Simulation summary

[HSE06@PBE] (11-20) trigonal B3AlN4 surface [P3m1], film thickness 4.0 Å: computed smallest direct gap = 3.071 eV
[RPBE] (11-20) rhombohedral InCuSSe surface [R3m], film thickness 8.0 Å: computed smallest direct gap = 0.355 eV; vs expt.: bulk InCuSSe (alloy, I-42d): band gap 1.2 eV
[PBE0@PBE] (11-20) trigonal ZrSiC2 surface [P3m1], film thickness 6.6 Å: computed smallest direct gap = 1.544 eV
[HSE06@PBE] (0001) rhombohedral AlGaO3 surface [R-3], film thickness 4.5 Å: computed smallest direct gap = 4.395 eV; vs expt.: AlGaO3 (alloy, R-3c): band gap 6.45 eV (film, XPS energy-loss onset)